DFT results

## potassium zinc phosphide KZnP (P63/mmc, hexagonal)
r2SCAN results
ρ: 3.10 g/cm^3
signed distance to the hull of all other phases (positive above): -106 meV/atom
cohesive energy of the solid: 2.50 eV per atom

## lead magnesium fluoride PbMgF4 (Cmc21, orthorhombic)
PBE0 results
electronic dielectric constant: 2.60
frequency of the softest optical mode at the Brillouin-zone center: 38 cm⁻¹
ω_max(Γ) with LO–TO splitting: 555 cm⁻¹

## vanadium indium aluminum carbide V4InAlC2 (P-6m2, hexagonal)
r2SCAN results
heat of formation: -0.5 eV per atom

## Er-Zn compound ErZn2 (Imma, orthorhombic)
r2SCAN results
remark: 4f levels left out
calculated bandgap energy: 0.0 eV

## La2MgZrO6 (P21/c)
r²SCAN+rVV10 results
maximum zone-center phonon frequency without the nonanalytic correction: 687 cm⁻¹
Raman scattering efficiency of the strongest peak in the 700–1400 cm⁻¹ range: 0.0 10⁻⁹ per cm and steradian
Raman efficiency summed over all non-longitudinal modes between 700 and 1400 cm⁻¹: 0.0 10⁻⁹ per cm and steradian

## CeCd(PO4)2 (I-4m2, tetragonal)
r²SCAN+rVV10 results
magnetization M: 0.0 μ_B/atom

## Mg2CdSe2S (Cmc21, orthorhombic)
Boltzmann equation in r²SCAN results
ratio of coherence conductivity κc to total lattice thermal conductivity κL at 300 K (BTE with the r2SCAN functional): 1.40 %
maximum-to-minimum directional phonon thermal conductivity ratio at 300 K from the r²SCAN functional: 1.2
lattice thermal conductivity along the least conductive direction at 300 K (r2SCAN): 6.07 W/m·K
mean fractional phonon linewidth ⟨Γ/ω⟩ at T = 300 K from r²SCAN: 1.2 %
lattice thermal conductivity (κxx + κyy + κzz)/3 at 300 K (r2SCAN, BTE): 6.48 W/m·K

## LaGa2Al2 (I4/mmm)
r2SCAN results
shear modulus: 38 GPa
Young's modulus (Y): 99 GPa

## barium lanthanum zinc oxide BaLa2ZnO5 (I4/mcm, tetragonal)
r2SCAN results
largest principal value of the r2SCAN BTE lattice thermal conductivity tensor at 300 K: 2.79 W/m·K

## B2 TiCo (Pm-3m)
r2SCAN results
ρ: 6.65 g/cm^3
signed distance to the hull of all other phases (positive above): -78 meV/atom
cohesive energy of the solid: 5.11 eV per atom
density of states at the Fermi level: 0.58 per eV per atom

## orthorhombic zinc germanium dinitride (Pna21, orthorhombic)
DD-RSH-CAM with spin-orbit coupling results
calculated bandgap energy: 3.8 eV
experiment: band gap 3.4 eV (vapor-liquid-solid grown, photoluminescence)

## trisodium niobate (Na3NbO4) (Pmn21, orthorhombic)
r²SCAN+U results
magnetization M: 0.0 μ_B/atom

## Ti2VPd (Fm-3m)
r2SCAN results
heat of formation: -0.3 eV per atom

## zinc scandium gallium oxide ZnScGaO4 (P4122, tetragonal)
HSE06 results
calculated bandgap energy: 5.1 eV

## Hg-Pb compound Hg5Pb (Pmmn, orthorhombic), (130)-oriented surface
r²SCAN+rVV10 results
specific surface energy: 0.4 J m-2

## Sc-Zn compound Sc2Zn3 (I4/mmm, tetragonal)
r2SCAN results
K0: 81 GPa

## Ti4CoSb2 (I4/mcm)
r²SCAN+rVV10 results
ρ: 6.44 g/cm^3
signed distance to the hull of all other phases (positive above): 55 meV/atom
cohesive energy of the solid: 4.83 eV per atom
density of states at the Fermi level: 0.45 per eV per atom

## copper magnesium tin selenide (Cu2MgSnSe4) (I-4, tetragonal)
r2SCAN results
heat of formation: -0.6 eV per atom

## yttrium gallium oxide Y5Ga2O2 (Imma, orthorhombic), (031)-oriented surface
r2SCAN results
specific surface energy: 1.0 J m-2

## Hg2GeSe4 (I-4)
r²SCAN with spin-orbit coupling results
r²SCAN linear spin-splitting constant α_CBM: 0.06 eV Å
Rashba-like share of the spin pattern at the bottom of the conduction band (r2SCAN meta-GGA): 0.00 %
r²SCAN single-axis weight of the spin polarisation at the bottom of the conduction band: 50 %
overall uniaxial spin fraction at the conduction band minimum in r²SCAN: 50 %
ΔE_valley (VBM, r2SCAN): 0.000 meV

## LaVN3 (P1)
Boltzmann equation in r²SCAN results
ratio of coherence conductivity κc to total lattice thermal conductivity κL at 300 K (BTE with the r2SCAN functional): 3.11 %
max-to-min anisotropy ratio of the phonon thermal conductivity at 300 K from r²SCAN BTE calculations: 1.65
r2SCAN BTE phonon thermal conductivity κph in the direction of poorest heat conduction at 300 K: 5.25 W/m·K
mean relative phonon linewidth at 300 K (BTE, r2SCAN): 1.54 %
lattice thermal conductivity (κxx + κyy + κzz)/3 at 300 K (r2SCAN, BTE): 6.83 W/m·K
direction-averaged κL (r2SCAN, 300 K, 20 nm grains): 2.76 W/m·K

## CeBi2O4Se (P4/mmm, tetragonal)
r²SCAN+rVV10 results
volume per atom: 16 Å^3/atom

## Hf-Ni-Ga compound HfNiGa (P-62m, hexagonal)
r2SCAN results
volume per atom: 15 Å^3/atom

## Bi2OSe2 (C2/m, monoclinic), temperature: 600, bands: hse06, carriers: electrons, doping: 19
AMSET without the carriers' screening of phonons (r²SCAN's bands fitted to HSE06's, without spin-orbit coupling) results
Fröhlich scattering rate for electrons in the pristine material at 600 K: 187.9 per ps
Seebeck coefficient calculated with AMSET at 600 K and an electron concentration of 10¹⁹ cm⁻³: -352 uV/K

## FeSi-type ruthenium monosilicide (P213, cubic)
r²SCAN+rVV10 results
magnetization M: 0.0 μ_B/atom

## D022 hafnium trialuminide (I4/mmm, tetragonal)
linear response in r²SCAN results
λe-ph: 0.21

## copper indium gallium selenide Cu2InGaSe4 (I-42m, tetragonal)
HSE06 results
calculated bandgap energy: 0.8 eV

## copper mercury gallium sulfide CuHg2GaS4 (I-42m, tetragonal)
r2SCAN results
calculated bandgap energy: 0.2 eV

## dirubidium pentafluoroaluminate (Rb2AlF5) (P4/mmm, tetragonal)
r2SCAN results
K0: 30 GPa

## Cr3C2 (Pnma)
r2SCAN results
shear modulus: 166 GPa
Young's modulus (Y): 401 GPa
experiment: shear modulus 182 GPa (polycrystal, ultrasonic interferometry), Young's modulus 380 GPa (orthorhombic)

## Ba-Rh-Pb compound BaRhPb (Pnma, orthorhombic)
r²SCAN+rVV10 results
magnetization M: 0.0 μ_B/atom

## Ti5VC5 (C2/m), (20-1) surface
r2SCAN results
specific surface energy: 1.9 J m-2